{"compound": "RhRuLaAs2", "space_group": "I-4m2", "method": "PET-MAD-S 1.6 (machine-learned potential)", "single-crystal elastic constant C44 [GPa]": 19.78, "VRH Poisson's ratio": 0.320, "vL (polycrystal) [km/s]": 4.037, "speed of sound (shear waves, polycrystal) [km/s]": 2.076, "θD from elastic constants [K]": 258.4}
{"compound": "ordered Sc0.5Al0.5N", "space_group": "P-4m2", "system": "+2% biaxial strain in the (110) plane, other dimensions held", "method": "GLLB-SC", "calculated bandgap [eV]": 4.5}
{"compound": "Sc3Zr3Ru3CuPt2", "space_group": "Imm2", "method": "PET-OMat-S (machine-learned potential)", "enthalpy of formation [eV per atom]": -0.7}
{"compound": "ordered Ga0.5Al0.5As", "space_group": "P3m1", "system": "+1% biaxial strain in the (0001) plane", "method": "r2SCAN", "(0001) out-of-plane strain [%]": -0.374}
{"compound": "IrCdKH6", "space_group": "F-43m", "method": "BLYP+D3(BJ)+SOC", "lowest Γ-point phonon frequency excluding acoustic modes (imaginary reported as negative) [cm-1]": 40.51}
{"compound": "Hf3Rh6Zn2Ga", "space_group": "Immm", "method": "PBEsol", "bulk modulus B [GPa]": 206}
{"compound": "FeC2N2S2", "space_group": "C2/m", "method": "HSE06", "remark": "not the ground state", "maximum atom-resolved spin moment [μB]": 3.470, "measured": "ordered moment 4.95 μB (for Fe, 10 K, neutron powder diffraction)"}
{"compound": "PtLaSb", "space_group": "F-43m", "system": "on the lattice of LaNiSb", "method": "TASK", "calculated bandgap [eV]": 0.9}